Computed values

Task: estimate the DFT (r2SCAN) result for CoPt₃ in Pm3̄m, No. 221.
Answer: largest spin moment on one atom 2.290 μB
As measured, it has an ordered moment of 1.64 μB (Cu3Au type, for Co, atomically ordered).

Q: What does DFT (PBEsol) give for the In_Ag defect in CaPt₄Ag in F4̄3m, No. 216 (1 in 8) (remark: doubtful)?
A: The density of states within about 0.4 eV of the Fermi level is 0.521 states/eV per atom.

Q: What does DFT (PBEsol) give for Ca₄Mg(110) surface in P4̄2₁c, No. 114 (14.9 Å film)?
A: The work function is 2.86 eV.

Q: What does BEEF-vdW give for Hf₂Rh₂Au in P4/mbm, No. 127 (remark: doubtful)?
A: The density of states within about 0.2 eV of the Fermi level is 0.781 states/eV per atom.

Q: What does r2SCAN+rVV10 give for the Sb_W defect in WMo₂Se₂Te₄ in P6̄m2, No. 187 (1 in 4)?
A: The lattice constant a is 3.521 Å, the lattice constant c is 21.32 Å, the mean distance from the doped site to its 6 nearest neighbours is 2.717 Å and the change in volume per atom is 3.094 %.

Q: What does DFT (r2SCAN) give for the Mn_Fe defect in Zr₃Fe in Cmcm, No. 63 (1 in 6)?
A: The lattice constant a is 3.252 Å, the lattice constant b is 10.96 Å, the lattice constant c is 8.964 Å, the mean distance from the doped site to its 6 nearest neighbours is 2.599 Å and the change in volume per atom is 0.151 %.

Task: estimate the mBEEF result for LiMnPO₄ in Cmcm, No. 63 (remark: not the ground state).
Answer: largest spin moment on one atom 4.610 μB
In the lab, LiMnPO4 (olivine, Pnma) shows an ordered moment of 4.29 μB (for Mn).

Task: estimate the MACE-MPA-0 (machine-learned potential) result for LaZnPS in R3̄m, No. 166.
Answer: bulk modulus 65 GPa

Q: What does DFT (r2SCAN) give for VMo(110) surface in Pm3̄m, No. 221 (8.6 Å film)?
A: The surface energy is 2.85 J/m2.

Q: What does HSE06+D3(BJ) give for a 2D form of Zr₃S₂Se₄ in C2/m, No. 12 (1 layer)?
A: The electron affinity is 5.00 eV.

Task: estimate the r2SCAN+SOC result for ZrSnTe₄(110) surface in Imma, No. 74 (14.0 Å film).
Answer: ionization energy 5.41 eV

Task: estimate the DFT (r2SCAN) result for Sc₂SbSe in P6̄m2, No. 187.
Answer: density of states within about 0.4 eV of the Fermi level 0.477 states/eV per atom

Task: estimate the PET-OMat-S (machine-learned potential) result for Ti₂CdAu in P2₁/m, No. 11.
Answer: energy of formation -0.23 eV/atom

Q: What does r2SCAN+SOC give for the In_Sn defect (site 2 of 4) in SnGe₂ in Pmm2, No. 25 (1 in 8) (remark: doubtful: it includes the strain energy of another functional's geometry)?
A: The substitution energy is -0.01 eV.

Task: estimate the SG4 result for Ca2Ir2GaAl in C2/c.
Answer: computed band gap 0.00 eV

Q: What does DFT (r2SCAN) give for TaAsO₅(100) surface in P4/n, No. 85 (6.6 Å film)?
A: The computed band gap is 3.21 eV.

Q: What does hybrid DFT (HSE06) give for SrAl₂Ge₂O₈(112̄0) surface in P3̄, No. 147 (8.0 Å film)?
A: The computed smallest direct gap is 3.366 eV.

Q: What does DFT (PBEsol) give for the Cu_Y× defect (18-fold site) in Y₂Pt₅Cu₅ in Pmmm, No. 47 (24-atom cell, from the pure elements)?
A: The defect formation energy is 4.60 eV.

Task: estimate the optB88-vdW result for LiAgC₂(112̄0) surface in P6̄m2, No. 187 (9.4 Å film).
Answer: computed band gap 1.65 eV

Task: estimate the DFT (r2SCAN) result for the Sb_Mg× defect (site 2 of 2) in Mg₂ScSbO₆ in R3, No. 146 (40-atom cell, from the pure elements).
Answer: defect formation energy 7.85 eV

Q: What does DFT (r2SCAN) give for LaYZn₄Ga₄ in Cmmm, No. 65?
A: The density is 6.815 g/cm³, the mean distance to the nearest neighbour is 2.622 Å, the lattice constant a is 5.921 Å, the lattice constant b is 10.66 Å, the lattice constant c is 5.930 Å and the mean distance from Y to its 16 nearest neighbours is 3.291 Å.

Task: estimate the HSEsol result for a (010) surface slab of Ir₂Pt (about 12 Å thick, with Cu for the outermost Ir).
Answer: computed band gap 0.00 eV

Task: estimate the HSE12s result for LaFeSi₂(001) surface in Cmcm, No. 63 (6.0 Å film) (remark: doubtful).
Answer: work function 3.46 eV

Q: What does DFT (PBEsol) give for the Au_Ru defect in Ti₃MoRu₂ in P4/mmm, No. 123 (1 in 8)?
A: The substitution energy is 0.68 eV.